NaClO4·H2O in C2/c | r2SCAN+rVV10 | volume 11.9 Å³ per atom [measured: volume 12.36 Å³/atom (diffraction)]